[PBEsol] PuPd2Si2 (I4/mmm, No. 139): theoretical VBM–CBM gap = 0.00 eV
[rVV10] fluorine (F) (I4/mmm, No. 139): cell volume per atom = 10.9 Å3/atom
[HSE06+D3(BJ)] C7Br9N (Fdd2, No. 43) (remark: doubtful: it includes the strain energy of another functional's geometry): ΔH_f = 0.10 eV per atom
[MACE-MPA-0 (machine-learned potential)] BaMgZnGa2 (F222, No. 22): ΔH_f = -0.33 eV per atom
[LDA] CBr4N2S3 (Pna21, No. 33), pressure: 1 GPa: theoretical E_g^dir = 1.219 eV
[HSE06] MgInGaSiO6 (R3, No. 146): theoretical VBM–CBM gap = 4.80 eV
[LAK] RuN3O3Br (P63mc) (remark: doubtful: it includes the strain energy of another functional's geometry): ΔH_f = -0.16 eV per atom
[PBEsol] silver copper sulfide (AgCuS) (Cmcm, No. 63), -1% (001) biaxial strain: cell volume per atom = 17.4 Å3/atom; vs measured: unstrained AgCuS (Cmcm): volume = 18.00 Å³/atom (diffraction)
[rev-vdW-DF2] BaP2O4H4 (Ccce, No. 68), +0.5% axial strain in the [001] direction: theoretical VBM–CBM gap = 4.94 eV
[PET-MAD-S 1.6 (machine-learned potential)] Mg2CdZn2Te5 (I-4m2, No. 119): K_0 = 40 GPa
[r2SCAN] Cu4ZnHgSn2Se6Te2 (Cm, No. 8): shortest bond length from Sn to its first coordination sphere = 2.571 Å, longest Sn–neighbour distance in the first coordination sphere = 2.795 Å
[WC] SnPb4CGe4 (I-4m2, No. 119) (remark: doubtful: it includes the strain energy of another functional's geometry): ΔH_f = 0.55 eV per atom
[PET-OMat-S (machine-learned potential)] Pt9AuSn2 (P4/mmm, No. 123), +3% biaxial strain in (001), no Poisson relaxation: ΔE vs. the undeformed cell = 34.09 meV/atom, average in-plane stress (tensile positive) = 10.19 GPa
[r2SCAN] WAs (I41md, No. 109): density = 13.22 g/cm³, average nearest-neighbor distance = 2.555 Å, unit-cell parameter a = 3.356 Å, c = 11.54 Å, W-site bond length averaged over the 6 nearest neighbours = 2.558 Å
[MACE-MPA-0 (machine-learned potential)] La3AsOS2 (C2/m, No. 12): cell volume per atom = 25.5 Å3/atom
[LDA] akimotoite (magnesium metasilicate) (R-3, No. 148), +3% (11-20) biaxial strain: strong-absorption onset (α = 10 μm⁻¹) = 6.589 eV, spectral reflectance at 589 nm = 8.487 %, n(589 nm) = 1.822, extinction coefficient k at 589 nm = 0.000, n(193 nm) = 2.120, extinction coefficient k at 193 nm = 0.134; vs measured: unstrained MgSiO3 (clinoenstatite): refractive index = 1.66 (at 589 nm, single listed index)